| Crystal | Space group | Case | Theory | Remark | Result | measured |
|---|---|---|---|---|---|---|
| FeCo4Ge3 | P4/mmm | - | rev-vdW-DF2 | - | DOS within ~0.2 eV of EF 0.946 states/eV per atom; spin polarisation near the Fermi level -49.67 %; largest single-site spin moment (m_max) 2.727 μB | - |
| L12 Fe3Ge | - | -1.6% biaxial strain parallel to (001) | DFT-LDA | - | DOS within ~0.2 eV of EF 0.946 states/eV per atom; Fermi velocity averaged over the Fermi surface 2.043 10⁵ m/s; spin polarisation near the Fermi level -66.58 %; largest single-site spin moment (m_max) 2.141 μB | unstrained Fe3Ge (Pm-3m): ordered moment = 2.2 μB (for Fe, magnetization and Mossbauer spectroscopy) |
| LaPtAl3 | I4mm | on the lattice of SrPtAl3 | TPSS | - | DOS within ~0.2 eV of EF 0.518 states/eV per atom | - |
| Rh | R-3m | - | r2SCAN meta-GGA | - | DOS within ~0.2 eV of EF 1.490 states/eV per atom; Fermi velocity averaged over the Fermi surface 4.100 10⁵ m/s; polycrystalline shear modulus in the Voigt-Reuss-Hill approximation 128.2 GPa; Young's modulus E in the Hill approximation 334.1 GPa; E − E_fcc 31.18 meV atom⁻¹; Hill-averaged Poisson ratio 0.302 | Rh (Fm-3m): Young's modulus = 386 GPa (293 K, 99% purity); Rh (fcc, Fm-3m): shear modulus = 147 GPa, Poisson's ratio = 0.26 |
| NbCo2Sn | Fm-3m | - | vdW-DF-cx | - | DOS within ~0.2 eV of EF 1.270 states/eV per atom; Fermi velocity averaged over the Fermi surface 1.596 10⁵ m/s; spin polarisation near the Fermi level -61.43 %; largest single-site spin moment (m_max) 0.803 μB | - |
| Y4ZnSi3 | P4/mmm | - | mBEEF | - | DOS within ~0.2 eV of EF 0.721 states/eV per atom | - |
| BaNa2Y | P4/mmm | in the BaCa2Y lattice | HSE06 hybrid DFT | - | DOS within ~0.2 eV of EF 1.362 states/eV per atom; Fermi velocity averaged over the Fermi surface 2.196 10⁵ m/s | - |
| V3S2 | I4/mmm | P = 3 GPa | rVV10 | - | DOS within ~0.2 eV of EF 0.712 states/eV per atom | - |
| cubic Nb3Sn | - | -1% [111] uniaxial strain | DFT-LDA | - | DOS within ~0.2 eV of EF 1.477 states/eV per atom | - |
| LaScRhSi2 | I-4m2 | - | DFT-LDA | - | DOS within ~0.2 eV of EF 0.500 states/eV per atom | - |
| SrLaAgGe | F-43m | - | HSE06 hybrid DFT | doubtful | DOS within ~0.2 eV of EF 0.391 states/eV per atom; Fermi velocity averaged over the Fermi surface 3.614 10⁵ m/s | - |
| Ta2W2Ir | I4/mmm | - | DFT-LDA | - | DOS within ~0.2 eV of EF 0.743 states/eV per atom | - |
| ZrIr2In | Pmmm | - | LDA (VWN) | - | DOS within ~0.2 eV of EF 0.296 states/eV per atom; Fermi velocity averaged over the Fermi surface 6.481 10⁵ m/s | - |
| MgAu2Sn | Pm | - | HSE12 | - | DOS within ~0.2 eV of EF 0.268 states/eV per atom; Fermi velocity averaged over the Fermi surface 10.30 10⁵ m/s | - |
| HfTaGaC | P-3m1 | - | DFT (PBEsol) | - | DOS within ~0.2 eV of EF 0.283 states/eV per atom; polycrystalline shear modulus in the Voigt-Reuss-Hill approximation 120.4 GPa; Young's modulus E in the Hill approximation 294.6 GPa; elastic stiffness c11 338.6 GPa; elastic stiffness c12 92.49 GPa; elastic stiffness c13 109.8 GPa | - |
| Heusler MnCo2Si | - | -0.5% biaxial strain parallel to (001) | DFT-LDA | - | DOS within ~0.2 eV of EF 0.359 states/eV per atom; Fermi velocity averaged over the Fermi surface 4.456 10⁵ m/s; spin polarisation near the Fermi level 69.57 %; largest single-site spin moment (m_max) 2.811 μB | unstrained MnCo2Si (L21, Fm-3m): ordered moment = 3.6 μB (for Mn) |
| Zn2BC2 | I4/mmm | - | optB88-vdW | - | DOS within ~0.2 eV of EF 0.147 states/eV per atom | - |
| HfMnAu4 | P4/mmm | - | r²SCAN+SOC | - | DOS within ~0.2 eV of EF 0.330 states/eV per atom; largest single-site spin moment (m_max) 4.195 μB; largest magnitude of the atomic orbital moment μL 0.009 μB | - |
| Zr2O | P-31m | - | r²SCAN+D3(BJ) | - | DOS within ~0.2 eV of EF 0.379 states/eV per atom | - |
| TiWB | Cmcm | - | optB86b-vdW | - | DOS within ~0.2 eV of EF 0.501 states/eV per atom | - |
| BaCuZnAl | R3m | - | DFT (PBEsol) | - | DOS within ~0.2 eV of EF 0.583 states/eV per atom; Fermi velocity averaged over the Fermi surface 4.619 10⁵ m/s; polycrystalline shear modulus in the Voigt-Reuss-Hill approximation 23.29 GPa; Young's modulus E in the Hill approximation 60.41 GPa; elastic stiffness c11 119.3 GPa; elastic stiffness c12 36.75 GPa | - |
| LaFe2Si | R-3m | - | rVV10 | - | DOS within ~0.2 eV of EF 0.666 states/eV per atom; Fermi velocity averaged over the Fermi surface 3.104 10⁵ m/s; spin polarisation near the Fermi level 5.97 %; largest single-site spin moment (m_max) 1.436 μB | - |
| V3Se2 | I4/mmm | in the Nb3Se2 lattice | SCAN+rVV10 | - | DOS within ~0.2 eV of EF 0.900 states/eV per atom | - |
| BaLu2As2 | I4/mmm | - | r2SCAN meta-GGA | - | DOS within ~0.2 eV of EF 0.811 states/eV per atom; direction-averaged Drude plasma frequency 3.078 eV; in-plane Drude plasma frequency 2.975 eV; intraband plasma energy for polarisation parallel to the c axis 3.274 eV; direction-averaged resistivity scaling figure of merit (ρ0λ) 19.68 10⁻¹⁶ Ω m²; resistivity–mean free path product in the basal plane 18.49 10⁻¹⁶ Ω m² | - |
| ZnTi5 | P-6m2 | - | DFT (PBEsol) | - | DOS within ~0.2 eV of EF 0.984 states/eV per atom; polycrystalline shear modulus in the Voigt-Reuss-Hill approximation 19.99 GPa; Young's modulus E in the Hill approximation 56.60 GPa; elastic stiffness c11 142.8 GPa; elastic stiffness c12 103.2 GPa; elastic stiffness c13 78.67 GPa | - |
| Cu3In | Pm-3m | - | r2SCAN meta-GGA | - | DOS within ~0.2 eV of EF 0.276 states/eV per atom; Fermi velocity averaged over the Fermi surface 12.01 10⁵ m/s; direction-averaged Drude plasma frequency 8.963 eV; direction-averaged resistivity scaling figure of merit (ρ0λ) 7.680 10⁻¹⁶ Ω m² | - |
| Sc2TiN2 | R-3m | in the Sc2ZrN2 lattice | HSE03+SOC | - | DOS within ~0.2 eV of EF 0.370 states/eV per atom | - |
| CaRuCoSi2 | I-4m2 | - | DFT (PBEsol) | - | DOS within ~0.2 eV of EF 0.557 states/eV per atom; polycrystalline shear modulus in the Voigt-Reuss-Hill approximation 73.23 GPa; Young's modulus E in the Hill approximation 184.0 GPa; elastic stiffness c11 224.9 GPa; elastic stiffness c12 94.80 GPa; elastic stiffness c13 82.16 GPa | - |
| NbWB2 | Pmc2_1 | - | HISS | - | DOS within ~0.2 eV of EF 0.288 states/eV per atom | - |
| W2Cu | Fmmm | - | SCAN | - | DOS within ~0.2 eV of EF 0.585 states/eV per atom; Fermi velocity averaged over the Fermi surface 5.733 10⁵ m/s | - |
| WRh3 | P6_3/mmc | - | DFT (PBEsol) | - | DOS within ~0.2 eV of EF 0.737 states/eV per atom | - |
| rhombohedral Bi | R-3m | +1.5% [1-100] uniaxial strain | r2SCAN meta-GGA | - | DOS within ~0.2 eV of EF 0.071 states/eV per atom; strain energy 1.138 meV atom⁻¹; σ (uniaxial, tension positive) 0.683 GPa | - |